DFT results

1. B2 FeCo, +2.4% biaxial strain in the (110) plane, other dimensions held: r²SCAN-L net magnetization 2.3 μB/atom [measured: unstrained FeCo (ordered CsCl type, Pm-3m): saturation moment per atom 2.5 μB (298 K, atomically ordered, approximate value)]
2. HfTi3Cu2 [P4mm]: OFR2 DOS near E_F (about ±0.2 eV) 0.543 states/eV per atom
3. Zn₂YSrSi₂ [P-3m1, no. 164]: MACE-MPA-0 (machine-learned potential) minimum optical phonon frequency ω_min at the Γ point (imaginary modes negative) 97.55 cm⁻¹
4. Zn₆Pd₃ZrHf₂ [Imm2, no. 44]: HISS DOS near E_F (about ±0.4 eV) 0.328 states/eV per atom
5. AuRhLa₂C [P4/mmm, no. 123]: PBEsol+DMFT largest persistent d-electron local moment in the paramagnet 0.068 μ_B, highest instantaneous on-site magnetic moment of the d electrons 1.269 μ_B, effective mass enhancement 1.027
6. BiGaMg [F-43m, no. 216]: r2SCAN meta-GGA volume 27 A^3/atom
7. Zn₂Au₂ZrSr [P-3m1, no. 164]: r2SCAN meta-GGA DOS near E_F (about ±0.2 eV) 0.630 states/eV per atom, unscreened plasma energy averaged over polarisation directions 4.129 eV, ω_p (basal plane) 4.794 eV, (ρλ)_avg over directions 15.91 10⁻¹⁶ Ω m², ρλ figure of merit for basal-plane transport 12.19 10⁻¹⁶ Ω m²
8. Tl₃ClBr₂ [P-3m1, no. 164]: MACE-MPA-0 (machine-learned potential) incompressibility 18 GPa
9. Mg₂K₂Si₂O₇ [P-31m, no. 162], at 3 GPa: HSE06 hybrid DFT a 5.047 Å, lattice constant c 6.544 Å, ρ_calc 3.392 g/cm³, average nearest-neighbor distance 1.870 Å, minimum first-shell coordination distance d_min of K 2.718 Å, d_max from K to its first coordination shell 3.367 Å
10. AlFeRh₂ [P4/mmm, no. 123]: r2SCAN meta-GGA volume 13 A^3/atom
11. SrCuSeF [P4/nmm], -2% uniaxial strain along [110]: HSE06 hybrid DFT minimum optical phonon frequency ω_min at the Γ point (imaginary modes negative) 61.72 cm⁻¹
12. scandium triiodide [R-3, no. 148], -3% biaxial strain in the (0001) plane: r²SCAN+D3(BJ) volume 36 A^3/atom
13. NaK₂P [F-43m, no. 216]: MACE-MPA-0 (machine-learned potential) incompressibility 23 GPa
14. ScZrY₂P₂ [Immm, no. 71]: DFT-LDA volume 20 A^3/atom
15. Pb₆PtPdSr₂ [Amm2, no. 38], on the lattice of Sr2PdPtSn6: optB88-vdW DOS near E_F (about ±0.2 eV) 0.344 states/eV per atom
16. ZnBeI₄ [I222, no. 23]: r²SCAN+D3(BJ) formation energy from the elements -0.9 eV atom⁻¹
17. V₂Nb₄C₃ [P31m, no. 157]: r2SCAN meta-GGA electrical resistivity at 300 K 30 μΩ cm
18. CdAg₂SiS₄ [I-42m, no. 121]: GGA-PBEsol (remark: without LO-TO splitting) maximum zone-center phonon frequency (no LO-TO splitting) 497 cm⁻¹
19. CoCaNaH₆ [F-43m, no. 216]: GGA-PBEsol volume 9 A^3/atom
20. TaWSi2C4 [P3m1]: r2SCAN meta-GGA volume 12 A^3/atom
21. AuIrTi₄ [P4/mmm, no. 123]: GGA-PBEsol incompressibility 168 GPa
22. SnIn₃Ca₂ [Cm, no. 8]: r²SCAN+SOC volume 28 A^3/atom
23. Cd2SeS [Cmmm]: GAM (remark: doubtful) average high-frequency dielectric constant 6.113, static refractive index n(0) averaged over directions 2.473 [measured: Cd2SeS (alloy, P63mc): refractive index 2.35 (film, transmission)]
24. Sn₂Ta₂S₇Se [P3m1, no. 156], +1.5% uniaxial strain along [11-20]: r²SCAN+D3(BJ) volume 22 A^3/atom
25. AuNaTe [P6₃mc, no. 186]: GGA-PBEsol elastic stiffness c44 7.03 GPa, ν (Hill average) 0.296, polycrystalline longitudinal sound velocity 2.551 km s⁻¹, speed of sound (shear waves, polycrystal) 1.374 km s⁻¹, θ_D from elastic constants 154.3 K
26. dititanium oxide [P4₂/mnm, no. 136]: r2SCAN meta-GGA ρ_calc 5.059 g/cm³, average nearest-neighbor distance 2.025 Å, a 4.955 Å, lattice constant c 2.988 Å, ⟨d⟩ from the Ti site to its 3 NNs 2.076 Å [measured: Ti2O (hexagonal, P-3m1): density 5 g/cm³ (X-ray density)]
27. SnRuLu [P4/nmm, no. 129], on the lattice of LaRuSn: r2SCAN meta-GGA DOS near E_F (about ±0.2 eV) 0.693 states/eV per atom, unscreened plasma energy averaged over polarisation directions 3.140 eV, ω_p (basal plane) 3.295 eV, bare c-axis plasma frequency ω_p,c 2.805 eV, (ρλ)_avg over directions 19.31 10⁻¹⁶ Ω m², ρλ figure of merit for basal-plane transport 17.84 10⁻¹⁶ Ω m²
28. Nb2CoNi3Si4 [C222]: GGA-PBEsol net magnetization 0.1 μB/atom
29. InGaNAs [Pmn2₁, no. 31]: OFR2 formation energy from the elements -0.3 eV atom⁻¹
30. Zn₃Pt₂Nb [P4/mmm, no. 123], on the lattice of NbNi2Zn3: r2SCAN meta-GGA ρ × λ parallel to the c axis 17.82 10⁻¹⁶ Ω m²
31. CuPtNb [P-6m2, no. 187]: HSE06 hybrid DFT formation energy from the elements -0.4 eV atom⁻¹
32. rock salt strontia [Fm-3m, no. 225]: GW (G0W0 from LDA) calculated bandgap energy 5.4 eV [measured: band gap 5.7 eV]